Calculated properties

| compound | space group | case | functional | atomic volume [A^3/atom] | experimental value |
|---|---|---|---|---|---|
| Ir3ZnGa2 | P4/mmm | - | r²SCAN | 14 | - |
| GaZn2AgSr | Imm2 | - | r2SCAN+SOC | 21 | - |
| InHgSbS | Cm | - | PET-OMAD-S+D3(BJ) (machine-learned potential) | 29 | - |
| MgTe | Fm-3m | at 0.5 GPa | PET-OMat-S (machine-learned potential) | 26 | MgTe (P63mc) at ambient pressure: volume = 33.00 Å³/atom (diffraction) |
| Hg5CdSe2Te4 | Cm | at 1 GPa | GGA-PBEsol | 32 | - |
| Fe2P-type Pd2Ge | - | -1% biaxial strain in the (0001) plane | MS-B86bl | 15 | - |
| InAu2Y3 | P4/mmm | -1% biaxial strain in the (100) plane | r2SCAN+SOC | 24 | - |
| HfTi5Sb2 | P-4m2 | - | HSE | 18 | - |
| CdTe | P42/mnm | - | LDA | 35 | CdTe (F-43m): volume = 34.01 Å³/atom (diffraction) |
| ZnSrO2 | R-3m | +2.4% biaxial strain in the (0001) plane | SevenNet-0 (machine-learned potential) | 20 | unstrained ZnSrO2 (Pnma): volume = 13.90 Å³/atom (diffraction) |
| In4NAs3 | P3m1 | at 4.5 GPa | HSE | 24 | - |
| Hg7Se5Te2 | R3m | - | r²SCAN | 31 | - |
| Al5PAs4 | I-4m2 | - | PET-OMAD-S (machine-learned potential) | 22 | - |
| In3Pd2Rh | P4/mmm | - | r²SCAN | 17 | - |
| AlIn5P2As4 | R3 | - | r²SCAN | 26 | - |
| Hf2N2AtBr | C2/c | - | r2SCAN+D3(BJ) | 24 | - |
| SnIrRhHf | F-43m | - | HISS | 17 | - |
| Cu3SrBa2O6 | C2/m | - | r2SCAN+D3(BJ)-ATM | 14 | - |
| Hg4Se3Te | Cm | - | HISS | 30 | - |
| Al2InN3 | P3m1 | -1% uniaxial strain along [0001] | GGA-PBEsol | 12 | - |
| Ba4Zn2Sb3P | Cm | - | HSE | 34 | - |
| Al2FeMn | P4/mmm | - | LDA | 12 | - |
| AgIBr6 | Fm-3m | - | SevenNet-0 (machine-learned potential) | 42 | - |
| TaBiSr2O6 | R-3 | - | r²SCAN | 15 | - |